At the PBE+D3(BJ) level, the (11-20) surface of wurtzite CuCl in P63mc, #186 (5.7 Å thick) shows an IP of 4.97 eV.

According to PBE, the (10-10) surface of KAlMo2O8 in P-3m1, #164 (4.9 Å thick) has an IP of 6.32 eV.

At the PBEsol level, a Sb-for-Se substitution (SbSe) in a sheet of Al2TeSe (1 out of 9) (remark: doubtful) shows an IP of 5.17 eV.

According to MS2, a two-dimensional (2D) nanosheet of Sr2SbPSe6 has an IP of 6.30 eV.

At the PBE0@PBE level, the (11-20) surface of Ba2HF3 in R3m, #160 (8.7 Å thick) shows an IP of 5.26 eV.

According to PBEsol, the (110) surface of zinc-blende SiGe (d_slab = 9.9 Å, hydrogen termination) has an IP of 4.44 eV.

At the r2SCAN+rVV10 level, the (0001) surface of ilmenite LiNbO3 (18.9 Å thick) shows an IP of 6.99 eV.

According to HSEsol, a two-dimensional (2D) nanosheet of SnBiSbTe4 in R3m, #160 (2L) (remark: doubtful) has an IP of 5.15 eV.

Experiment gives GeSe (orthorhombic (GeS-type, Pnma)) an ionisation energy of 5.47 eV (photoemission). According to rev-vdW-DF2, a sheet of alpha-GeSe in Pnma (3 layers) has an IP of 4.71 eV.

At the PBE level, the (010) surface of GaAl2PAs2 in Imm2, #44 (12.0 Å thick) shows an IP of 5.26 eV.

In experiments on Ge2SSe (alloy, Pnma), the ionisation energy is 5.6 eV (XPS). According to PBEsol, a two-dimensional (2D) nanosheet of Ge2SSe in P21/m, #11 (4L) has an IP of 4.87 eV.

At the LDA level, a two-dimensional (2D) nanosheet of PdPtSe2S2 in P-1, #2 (2L) shows an IP of 5.34 eV.

At the PBE+D3(BJ) level, a two-dimensional (2D) nanosheet of Sb2SeTe2 in R3m, #160 (2L) (remark: doubtful) shows an IP of 5.26 eV.

According to PBE+D3(BJ), the (010) surface of In2AlP3 in Imm2, #44 (6.1 Å thick) has an IP of 5.16 eV.

At the PBE level, the (100) surface of Ge4Si in C2/m, #12 (d_slab = 11.4 Å, hydrogen termination) (remark: doubtful: the cell's symmetry or starting geometry may have kept it from a lower structure) shows an IP of 4.52 eV.

At the r2SCAN level, the (100) surface of HfO2 in P42/nmc (3.6 Å film) shows an IP of 6.43 eV.

At the LDA level, the (11-20) surface of AlBN2 in P3m1, #156 (5.7 Å thick) shows an IP of 5.39 eV.

At the LDA level, the (11-20) surface of InGaNAs in R3m (7.2 Å film) shows an IP of 4.79 eV.

At the PBE level, the (100) surface of GeSiO4 in P21, #4 (4.4 Å thick) shows an IP of 8.34 eV.

At the LDA level, a sheet of WSSe in P-3m1 (1 layer) (remark: doubtful) shows an IP of 6.03 eV.

At the PBEsol level, the (11-20) surface of InAlN2 in P3m1, #156 (6.6 Å thick) shows an IP of 5.50 eV.

According to PW91, the (100) surface of HfSnO4 in Cmmm, #65 (13.6 Å thick) has an IP of 7.50 eV.

In the lab, ZnSnP2 (I-42d) shows an ionisation energy of 5.2 eV. According to LDA, the (110) surface of chalcopyrite-type ZnSnP2 (7.9 Å thick) has an IP of 5.30 eV.

According to PBEsol, the (010) surface of α-HGaO2 in Pnma (6.0 Å film) has an IP of 7.42 eV.